First-principles data

crystal  space group  system  observed  functional  remark  result
monoclinic HgGa2Se2  #12  -  -  DFT-HSE06  -  calculated band gap 1.76 eV
cubic IrAg7  #225  under biaxial strain of +3% in the (001) plane, other dimensions fixed  -  DFT-r2SCAN  -  lowest optical phonon at the zone centre (negative if imaginary) 60.45 cm⁻¹
triclinic H2AlCl5  #1  -  -  r2SCAN+D3(BJ)  -  volume 23.1 Å³ per atom
trigonal Hf4TiS6Se4  #156  -0.5% [1-100] uniaxial strain  -  GLLB-SC  -  calculated band gap 0.74 eV
cubic CdIrNiPb  #216  -  -  DFT-PBEsol  -  formation energy 0.29 eV per atom
tetragonal YLuPSbO8  #119  -  -  DFT-PBEsol  without LO-TO splitting  highest zone-center phonon frequency 1006 cm⁻¹
tetragonal LiY2AuO2Te2  #115  -  -  DFT-HSE06  -  lattice constant a 4.028 Å; lattice constant c 9.710 Å; density 7.050 g/cm³; mean distance to the nearest neighbour 2.533 Å; shortest distance from Li to its first shell of neighbours 2.800 Å; longest distance from Li to its first shell of neighbours 2.848 Å
trigonal Zr5TiN6  #164  -  -  DFT-r2SCAN  -  lattice constant a 3.208 Å; lattice constant c 15.68 Å; density 6.989 g/cm³; mean distance to the nearest neighbour 2.258 Å
hexagonal LaPdPb  #186  -  -  rev-vdW-DF2  -  formation energy -0.63 eV per atom
MnCo4Pd  P2/m  -  -  PBEsol+DMFT  -  largest lasting moment of a d shell in the paramagnet 3.636 μB; largest instantaneous moment of a d shell 3.775 μB
tetragonal CsBaAs  #129  -  -  PET-OMAD-S (machine-learned potential)  -  bulk modulus 14 GPa
monoclinic KTl2InBr4  #10  (100) biaxial strain, ε = -1.6%  -  PET-OMat-S (machine-learned potential)  -  volume 37.8 Å³ per atom
VPt  P4/mmm  -1% uniaxial strain along [001]  unstrained VPt (P4/mmm): volume = 14.08 Å³/atom (diffraction)  DFT-HSE06  -  volume 13.8 Å³ per atom
KRhTe2  C2/m  -  -  PET-OMat-S (machine-learned potential)  -  volume 28.8 Å³ per atom
tetragonal CaLaLuZn  #139  -  -  DFT-HSE06  -  formation energy -0.14 eV per atom
monoclinic GeSbTe3  #11  -  -  DFT (LDA)  -  formation energy -0.07 eV per atom
GaAl3N4  R3m  at 4 GPa  Al0.75Ga0.25N (alloy, wurtzite, P63mc): band gap = 5.25 eV (film, 300 K, deep-UV photoluminescence)  GW (G₀W₀@HSE06)  -  calculated smallest direct gap 5.236 eV
tetragonal CsZn4BiAs2  #123  +2% [001] uniaxial strain  -  DFT-HSE06  -  lowest optical phonon at the zone centre (negative if imaginary) -36.32 cm⁻¹
monoclinic AuCdGaTe3  #8  -  -  GAM  -  formation energy -0.27 eV per atom
Cs2CaTe2  Ibam  -  -  DFT-PBEsol  -  volume 48.2 Å³ per atom
eta-AuSn4  Ccce  +0.8% uniaxial strain along [001]  unstrained AuSn4 (Aea2): volume = 24.84 Å³/atom (diffraction)  DFT-r2SCAN  -  volume 25.6 Å³ per atom
orthorhombic Y3LuAg2O4  #38  -  -  DFT-r2SCAN  -  volume 17.9 Å³ per atom
rhombohedral MgZr2C  #160  -  -  DFT-r2SCAN  -  density of states within about 0.2 eV of the Fermi level 0.661 states/eV per atom; mean Fermi velocity 3.144 10⁵ m/s; Drude plasma energy (mean over directions) 3.425 eV; Drude plasma energy (in the basal plane) 3.831 eV; Drude plasma energy (along c) 2.418 eV; resistivity times mean free path, ρλ (mean over directions) 16.97 10⁻¹⁶ Ω m²
MoCo  P4/mmm  -  -  HSE12s  -  density of states within about 0.2 eV of the Fermi level 0.401 states/eV per atom; mean Fermi velocity 8.372 10⁵ m/s